Formula; Symmetry; Case; Functional; Remark; Result; measured
RuCo2AgAl4; R-3m; -; GGA-PBEsol; -; "a-axis lattice constant 4.172 Å; unit cell dimension c 20.54 Å"; -
tetragonal BrN3SnTi2; P4/mmm, no. 123; -; GGA-PBEsol; -; "a-axis lattice constant 3.058 Å; unit cell dimension c 9.696 Å"; -
orthorhombic O2Ti; Pnma, no. 62; Sn-on-Ti substitution, substituted fraction x = 1/8; GGA-PBE; doubtful; "a-axis lattice constant 6.036 Å; unit cell dimension c 9.136 Å; change in cell volume per atom 2.854 %"; -
orthorhombic N4ScTi3; Cmmm, no. 65; C-on-N substitution (next to 1 Sc and 5 Ti), doped with 25% carbon; GGA-PBEsol; -; "a-axis lattice constant 6.076 Å; unit-cell edge length b 8.590 Å; unit cell dimension c 3.024 Å; avg. dopant–NN distance (6 neighbors) 2.139 Å; change in cell volume per atom 1.723 %"; -
Co4HfZrSi4; Cmmm; -; GGA-PBE; -; "a-axis lattice constant 5.283 Å; unit-cell edge length b 9.637 Å; unit cell dimension c 5.282 Å"; -
HfSiO4; Cmmm; -; GGA-PBEsol; -; "a-axis lattice constant 6.364 Å; unit-cell edge length b 6.529 Å; unit cell dimension c 2.957 Å; density 7.314 g/cm3; average distance from each atom to its closest neighbor 1.855 Å; average bond length from Si to its 6 closest atoms 1.847 Å"; HfSiO4 (hafnon (zircon type), I41/amd): density 6.97 g/cm³
orthorhombic NbSSe3W; Pmm2, no. 25; -; r2SCAN+rVV10; -; "a-axis lattice constant 3.357 Å; unit-cell edge length b 12.79 Å; unit cell dimension c 5.809 Å"; -
trigonal ordered In0.5Ga0.5Se; P-3m1, no. 164; Cd-on-Ga substitution, doped at 1 in 8, biaxially strained by -1.2% in the (0001) plane; PBE+D3(BJ); -; "a-axis lattice constant 3.847 Å; unit cell dimension c 16.41 Å; avg. dopant–NN distance (4 neighbors) 2.652 Å; change in cell volume per atom -1.345 %"; -
orthorhombic Al9Nb2TaTi4; Pmmm, no. 47; -; LDA; -; "a-axis lattice constant 5.549 Å; unit-cell edge length b 5.552 Å; unit cell dimension c 8.067 Å"; -
orthorhombic O8PbTi3; Cmmm, no. 65; Al-on-Pb substitution, substituted fraction x = 1/4; GGA-PBEsol; -; "a-axis lattice constant 6.571 Å; unit-cell edge length b 6.588 Å; unit cell dimension c 6.054 Å; avg. dopant–NN distance (6 neighbors) 1.947 Å; change in cell volume per atom -2.624 %"; -
Bi3Se4; -; sheet; GGA-PBE; -; "a-axis lattice constant 4.343 Å; out-of-plane distance between the outermost atoms 10.13 Å"; -
MgCu3S2Se2; P3m1; -; r²SCAN; -; "a-axis lattice constant 3.807 Å; unit cell dimension c 12.73 Å"; -
orthorhombic B2FeNi; Amm2, no. 38; Co-on-Ni substitution, substituted fraction x = 1/6; GGA-PBE; -; "a-axis lattice constant 3.001 Å; unit-cell edge length b 2.900 Å; unit cell dimension c 7.332 Å; avg. dopant–NN distance (7 neighbors) 2.113 Å; change in cell volume per atom -0.471 %"; -
2H-AlN; -; C-on-N substitution, 5.56% C doping, -0.5% biaxial strain in the (0001) plane; GGA-PBEsol; -; "a-axis lattice constant 3.098 Å; unit cell dimension c 5.038 Å; avg. dopant–NN distance (4 neighbors) 1.949 Å; change in cell volume per atom 0.791 %"; -
orthorhombic Ge2Si2TiV; F222, no. 22; -; GGA-PBE; -; "a-axis lattice constant 4.828 Å; unit-cell edge length b 8.345 Å; unit cell dimension c 8.600 Å; density 5.756 g/cm3; average distance from each atom to its closest neighbor 2.556 Å; shortest interatomic distance d_min 2.549 Å"; -
rhombohedral ordered GaAs0.5Sb0.5; R3m, no. 160; -; GGA-PBEsol; -; "a-axis lattice constant 4.168 Å; unit cell dimension c 40.82 Å; density 5.455 g/cm3; average distance from each atom to its closest neighbor 2.514 Å; shortest interatomic distance d_min 2.447 Å"; -
orthorhombic ordered Zr0.5Ti0.5Si; Pmn2_1, no. 31; Ta-on-Ti substitution, doped with 12.5% tantalum; r²SCAN; -; "a-axis lattice constant 3.716 Å; unit-cell edge length b 6.753 Å; unit cell dimension c 5.174 Å; avg. dopant–NN distance (7 neighbors) 2.666 Å; change in cell volume per atom 0.026 %"; -
monoclinic As2Ga2InSb; Cm, no. 8; Ge-on-Ga substitution, 1 in every 10, with -1% equibiaxial strain parallel to (001) in the ordered crystal's frame; GGA-PBEsol; -; "a-axis lattice constant 7.327 Å; unit-cell edge length b 12.54 Å; unit cell dimension c 4.149 Å; avg. dopant–NN distance (4 neighbors) 2.539 Å; change in cell volume per atom 0.427 %"; -
wurtzite GaN; P63mc; -; GGA-PBEsol; -; "a-axis lattice constant 3.181 Å; unit cell dimension c 5.183 Å; density 6.120 g/cm3; average distance from each atom to its closest neighbor 1.945 Å; average bond length from Ga to its 4 closest atoms 1.947 Å"; a = 3.189, c = 5.186 Å (wurtzite, single crystal, 5e+19 carriers per cm³, 298 K, platelets grown at high pressure, high free-electron concentration, X-ray diffraction), density 6.15 g/cm³ (298 K)
tetragonal ordered InP0.25As0.75; I-42m, no. 121; -; GGA-PBE; -; "a-axis lattice constant 6.131 Å; unit cell dimension c 12.26 Å"; -
monoclinic Nb2P3Ta; C2, no. 5; Mo-on-Nb substitution (site 1 of 3), doped with 8.33% molybdenum; r²SCAN; -; "a-axis lattice constant 4.701 Å; unit-cell edge length b 11.43 Å; unit cell dimension c 7.431 Å; avg. dopant–NN distance (6 neighbors) 2.507 Å; change in cell volume per atom -0.513 %"; -
orthorhombic AlInO3; Imma, no. 74; N-on-O substitution (3-fold site), doped with 16.7% nitrogen; GGA-PBE; -; "a-axis lattice constant 5.354 Å; unit-cell edge length b 7.733 Å; unit cell dimension c 5.117 Å; avg. dopant–NN distance (3 neighbors) 2.062 Å; change in cell volume per atom 2.864 %"; -
cubic Mo; Im-3m, no. 229; substitutional W atom, substituted fraction x = 1/32; LDA; -; "a-axis lattice constant 3.111 Å; avg. dopant–NN distance (8 neighbors) 2.697 Å; change in cell volume per atom 0.083 %"; -
SC16 ClCu; -; Se-on-Cl substitution, substituted fraction x = 1/16; LDA; -; "a-axis lattice constant 6.360 Å; avg. dopant–NN distance (4 neighbors) 2.302 Å; change in cell volume per atom 0.856 %"; -
orthorhombic ordered Ta0.8Nb0.2N; Amm2, no. 38; O-on-N substitution (site 4 of 5), doped with 10% oxygen; GGA-PBEsol; -; "a-axis lattice constant 2.878 Å; unit-cell edge length b 2.929 Å; unit cell dimension c 25.33 Å; avg. dopant–NN distance (6 neighbors) 2.233 Å; change in cell volume per atom 0.225 %"; -
LiPS3; C2/m; -; GGA-PBE; -; "a-axis lattice constant 11.30 Å; unit-cell edge length b 7.168 Å; unit cell dimension c 6.718 Å; density 2.027 g/cm3; average distance from each atom to its closest neighbor 2.148 Å; conventional-cell β 126.2 degrees"; a = 11.116, b = 7.007, c = 6.525 Å (powder diffraction, on the paper's own axes)
monoclinic GaInO3; C2/m, no. 12; Zn-on-Ga substitution, doped with 25% zinc; GGA-PBEsol; -; "a-axis lattice constant 13.11 Å; unit-cell edge length b 3.255 Å; unit cell dimension c 5.992 Å; avg. dopant–NN distance (4 neighbors) 1.931 Å; change in cell volume per atom 1.147 %"; -
Hf3ZrO8; I-42m; Ta substituting for Hf (site 2 of 2), 1 in 12; GGA-PBE; -; "a-axis lattice constant 5.089 Å; unit cell dimension c 10.47 Å; avg. dopant–NN distance (4 neighbors) 2.006 Å; change in cell volume per atom -0.076 %"; -
tetragonal ordered Mg0.2Hg0.8Te; I-4m2, no. 119; -; GGA-PBEsol; -; "a-axis lattice constant 4.620 Å; unit cell dimension c 32.22 Å; density 7.074 g/cm3; average distance from each atom to its closest neighbor 2.812 Å; shortest interatomic distance d_min 2.789 Å"; -
CaCdMo2O8; I-4; Ta substituting for Mo (site 2 of 2), 1 in 4; GGA-PBEsol; -; "a-axis lattice constant 5.221 Å; unit cell dimension c 11.05 Å; avg. dopant–NN distance (4 neighbors) 1.879 Å; change in cell volume per atom 0.017 %"; -
orthorhombic Au4BiIn7; Amm2, no. 38; Sn-on-In substitution (site 5 of 5), doped with 14.3% tin; GGA-PBE; -; "a-axis lattice constant 4.742 Å; unit-cell edge length b 9.544 Å; unit cell dimension c 13.54 Å; avg. dopant–NN distance (4 neighbors) 2.914 Å; change in cell volume per atom 0.494 %"; -
trigonal ordered Si0.25Ge0.75; P3m1, no. 156; biaxially strained by -0.75% in the (0001) plane; LDA; -; "a-axis lattice constant 3.892 Å; unit cell dimension c 12.90 Å"; -